Calculated properties

Cs2LiCrF6 in Fm-3m by r²SCAN+U -> calculated smallest direct band-gap energy Eg,dir 3.96 eV
Ba2CrNpO6 in P4/mbm by PET-OMat, harmonic (on a structure that the potential relaxed and DFT didn't) -> minimum optical mode frequency at Γ from a machine-learning force field (MLFF, imaginary modes negative) 91 1/cm, highest Γ-point phonon frequency without LO-TO splitting (machine-learning potential) 598 1/cm, lowest cell-doubling zone-boundary phonon frequency (MLIP, imaginary modes shown as negative) 57 1/cm, MLIP minimum phonon frequency ω_min (negative if imaginary, otherwise 0) 0 1/cm, MLIP maximum phonon frequency 610 1/cm, ⟨ωph⟩ (ML potential) 256 1/cm
Cd4SiS6 in Cc by r²SCANh -> V/N 23.3 A^3/atom [experiment: volume = 22.78 Å³/atom (diffraction)]
Ni2SnS2 in Pbcn by r2SCAN meta-GGA -> V/N 15.7 A^3/atom
GdTiNbN4 in Amm2 by r2SCAN meta-GGA -> maximum local magnetic moment 6.85 μB, spontaneous magnetization 0.00 T, magnitude of the spin polarisation P at the Fermi energy 4 %, magnetic energy difference ΔE = E_other − EFM (lowest-energy other order) 0.0 meV per magnetic atom
Li4Cu2Se3 in Immm by r²SCANh -> calculated bandgap 2.12 eV
LaCo2PtAl5 in I4mm by r2SCAN meta-GGA -> ΔHf -0.68 eV per atom
CuMn3Cl8 in C2/m by r²SCAN+U+rVV10 -> calculated bandgap 0.27 eV
Ta5NiAl2 in I4/mcm by r2SCAN meta-GGA -> magnetic moment per atom 0.00 μB/atom
zirconium tetrafluoride in I4/mmm by PBE0 -> ΔHf -3.82 eV per atom [experiment: ZrF4 (C2/c): formation enthalpy = -1910 kJ/mol]
copper oxysulfate in Fddd by r2SCAN meta-GGA -> mass per unit volume 4.47 g/cc, E_hull (compound itself excluded from the hull) 42 meV atom⁻¹, cohesive energy per atom 4.18 eV per atom [experiment: Cu2O(SO4) (dolerophanite, C2/m): density = 4.171 g/cm³ (298 K, X-ray diffraction)]
PbMnO2 in Pnma, double counting: following, kelvin: 600 by PBEsol+DMFT at 600 K -> magnetic-ion contribution to the states at the poorer edge of the DMFT gap (0 if there is no gap or a wide band sets it) 1 %, mean long-time local moment on manganese in dynamical mean-field theory 4.8 μB
2H-molybdenum diselenide in P63/mmc by r²SCAN+rVV10 -> magnetic moment per atom 0.00 μB/atom
Na2MnVO4 in Pc by GGA-PBE -> ΔHf -1.89 eV per atom
NaZnPSe4 in I-4 by r²SCAN+rVV10 -> magnetic moment per atom 0.00 μB/atom
copper(I) perrhenate in I-4 by r2SCAN meta-GGA -> ΔHf -1.40 eV per atom